DFT results

vdW-DF3-opt2 gives AgIO<sub>3</sub> (No. 160) a computed smallest direct gap of 1.798 eV. In the lab, AgIO3 (Pca21) shows a band gap of 3.4 eV (approximate value).

HISS predicts that Cu<sub>2</sub>GeO<sub>4</sub> (No. 70) has a computed smallest direct gap of 5.016 eV and a maximum atom-resolved spin moment of 0.793 μB. In the lab, Cu2GeO4 (I41/amd) shows an ordered moment of 0.89 μB (for Cu, 2 K, neutron powder diffraction).

HSE06 hybrid DFT gives CrSn2 (I4/mmm) a computed smallest direct gap of 0.494 eV, a G<sub>Hill</sub> of 71.25 GPa, a Young's modulus (Voigt–Reuss–Hill average) of 177.4 GPa, an elastic constant C<sub>11</sub> of 199.8 GPa, an elastic constant C<sub>12</sub> of 71.47 GPa and an elastic constant C<sub>13</sub> of 86.81 GPa.

LDA (VWN) predicts that KTlS (P21/m) has a computed smallest direct gap of 1.640 eV.

r2SCAN meta-GGA gives Ag<sub>3</sub>AlGa<sub>2</sub>O<sub>6</sub> (No. 12) a computed smallest direct gap of 1.517 eV.

DD-r2SCANH gives ILiMgTe (No. 156) a computed smallest direct gap of 4.392 eV.

GW (G0W0@r2SCAN) predicts that ordered Mg<sub>0.25</sub>Zn<sub>0.75</sub>S (No. 156) has a computed smallest direct gap of 3.818 eV. As measured, Mg0.25Zn0.75S (alloy, P63mc) has a band gap of 3.95 eV (film, 300 K, optical transmission).

HSE06 hybrid DFT gives O<sub>7</sub>Sc<sub>3</sub>Ta (No. 20) a computed smallest direct gap of 5.241 eV.

HSE06 hybrid DFT gives Rb2CdF2I2 (I4/mmm) (-1.5% biaxial strain in the (001) plane) a computed smallest direct gap of 3.642 eV.

HSE06 hybrid DFT predicts that Li<sub>3</sub>O<sub>4</sub>Ta (No. 12) (-3% (001) biaxial strain, out-of-plane dimension fixed) has a computed smallest direct gap of 3.774 eV. Experiment gives unstrained Li3O4Ta (alloy, Fm-3m) a smallest direct gap of 4.95 eV (diffuse reflectance).

HSE06 hybrid DFT gives CdGaSSb (No. 160) (-2.4% (11-20) biaxial strain, out-of-plane dimension fixed) a computed smallest direct gap of 0.959 eV, a strain energy per atom of 14.66 meV/atom and an average in-plane stress (tensile positive) of -3.522 GPa.

r2SCAN meta-GGA predicts that Ag<sub>3</sub>In<sub>2</sub>ScTe<sub>6</sub> (No. 5) has a computed smallest direct gap of 0.835 eV.

r2SCAN+SOC gives Al<sub>2</sub>In<sub>4</sub>PSb<sub>5</sub> (No. 156) ((0001) in-plane biaxial strain of +1.5%) (remark: doubtful: the gap is so narrow that the bands may be crossed or inverted) a computed smallest direct gap of 0.039 eV.

HSE06 hybrid DFT gives LaO<sub>4</sub>V (No. 50) a computed smallest direct gap of 4.015 eV.

DD-RSH-CAM predicts that 2H delafossite AlCuO<sub>2</sub> has a computed smallest direct gap of 5.092 eV.

r2SCAN+D4 gives ordered GaTe<sub>0.5</sub>S<sub>0.5</sub> (No. 186) a computed smallest direct gap of 1.079 eV.

r2SCAN meta-GGA gives ordered AuBr<sub>0.5</sub>I<sub>0.5</sub> (No. 113) a computed smallest direct gap of 1.887 eV.

PBE0-1/3 predicts that Ba2AlVO6 (Fm-3m) has a computed smallest direct gap of 4.176 eV.

PBEsol+D3 predicts that MgS<sub>3</sub>Zn<sub>2</sub> (No. 156) (at 0.5 GPa) has a computed smallest direct gap of 2.376 eV.

ωB97X gives ordered Mg<sub>0.4</sub>Cd<sub>0.4</sub>Hg<sub>0.2</sub>Te (No. 44) ((100) in-plane biaxial strain of +1.6%) (remark: doubtful: the k-mesh, or the interpolation on it, may be too coarse) a computed smallest direct gap of 6.273 eV.

LC-ωPBE gives CsH<sub>4</sub>PdRb (No. 47) a computed smallest direct gap of 7.808 eV, a G<sub>Hill</sub> of 8.04 GPa, a Young's modulus (Voigt–Reuss–Hill average) of 20.16 GPa, a polycrystalline Poisson's ratio ν (Hill average) of 0.253, a v<sub>L</sub> (polycrystal) of 2.670 km/s and a v<sub>t</sub> (polycrystal) of 1.535 km/s.

HSE12s predicts that CdCu<sub>2</sub>S<sub>2</sub>SnTe<sub>2</sub> (No. 42) (at 1 GPa) has a computed smallest direct gap of 0.658 eV.

WC gives O<sub>2</sub>SSc<sub>2</sub> (No. 164) a computed smallest direct gap of 2.844 eV.

evGW0@r2SCAN predicts that ordered Mg<sub>0.75</sub>Zn<sub>0.25</sub>S<sub>0.5</sub>Te<sub>0.5</sub> (No. 25) has a computed smallest direct gap of 3.467 eV.

DFT-LDA predicts that ordered MgS<sub>0.2</sub>Te<sub>0.8</sub> (No. 82) has a computed smallest direct gap of 2.141 eV.

revTPSS gives AsGeNa (No. 186) (lattice parameters set to NaGeP values) a computed smallest direct gap of 1.503 eV.

evGW0@r2SCAN gives ordered KI<sub>0.25</sub>Cl<sub>0.25</sub>Br<sub>0.5</sub> (No. 82) ((001) in-plane biaxial strain of +1.5%) a computed smallest direct gap of 7.178 eV.

DFT (PBEsol) gives I<sub>6</sub>K<sub>2</sub>ScTl (No. 146) a computed smallest direct gap of 2.255 eV.

HSE06 hybrid DFT gives In5Al2Sb7 (R3m) a computed smallest direct gap of 0.711 eV and a hole effective mass m<sub>h</sub>* harmonically averaged over directions of 0.100 m_0.

HISS+SOC gives Sn3GeO8 (R-3) a computed smallest direct gap of 3.843 eV.

M05 predicts that ordered W<sub>0.25</sub>Mo<sub>0.75</sub>S<sub>1.5</sub>Te<sub>0.5</sub> (No. 156) (+2.4% (0001) biaxial strain, out-of-plane dimension fixed) has a computed smallest direct gap of 2.058 eV.

SCAN gives Cd<sub>2</sub>InO<sub>6</sub>Sb (No. 146) a computed smallest direct gap of 1.309 eV.